{"compound": "MgZrTiO5", "space_group": "Cm", "system": "neutral Zr vacancy (site 2 of 2), 48-atom supercell", "method": "MS1", "calculated largest gap near EF [eV]": 1.629, "calculated HOMO-LUMO energy gap ΔEHL [eV]": 1.259}
{"compound": "YScGa2N4", "space_group": "P2/m", "system": "neutral N-on-Sc antisite, 32-atom cell", "method": "HSE06", "calculated largest gap near EF [eV]": 2.613, "calculated HOMO-LUMO energy gap ΔEHL [eV]": 2.613}
{"compound": "gurimite (Ba3V2O8)", "method": "HSE06", "calculated largest gap near EF [eV]": 5.442, "calculated HOMO-LUMO energy gap ΔEHL [eV]": 5.442, "lab value": "optical gap = 3.57 eV (powder, diffuse reflectance edge)"}
{"compound": "Ti2Cl3I3", "space_group": "Amm2", "method": "HSE06+D3(BJ)", "remark": "doubtful: the cell's symmetry or starting geometry may have kept it from a lower structure", "calculated largest gap near EF [eV]": 1.435, "calculated HOMO-LUMO energy gap ΔEHL [eV]": 1.435, "largest atomic spin magnetic moment [μ_B]": 0.000}
{"compound": "K3YCl6", "space_group": "R-3", "system": "Se replacing Cl, on 1 of 24 sublattice sites", "method": "r2SCAN+D3(BJ)-ATM", "calculated largest gap near EF [eV]": 3.454, "calculated HOMO-LUMO energy gap ΔEHL [eV]": 0.891}
{"compound": "GaBAs2", "space_group": "Fmm2", "system": "neutral As-on-Ga antisite (site 2 of 2), 32-atom cell", "method": "vdW-DF", "calculated largest gap near EF [eV]": 0.578, "calculated HOMO-LUMO energy gap ΔEHL [eV]": 0.578}
{"compound": "KLiMnCl6", "space_group": "P312", "system": "neutral Cl self-interstitial, 27-atom supercell", "method": "HSE06", "remark": "doubtful", "calculated largest gap near EF [eV]": 1.152}
{"compound": "SrIr2P2", "space_group": "P32", "system": "Fe replacing Ir (site 1 of 2), on 1 of 18 sublattice sites", "method": "r2SCAN", "calculated largest gap near EF [eV]": 0.246, "calculated HOMO-LUMO energy gap ΔEHL [eV]": 0.246}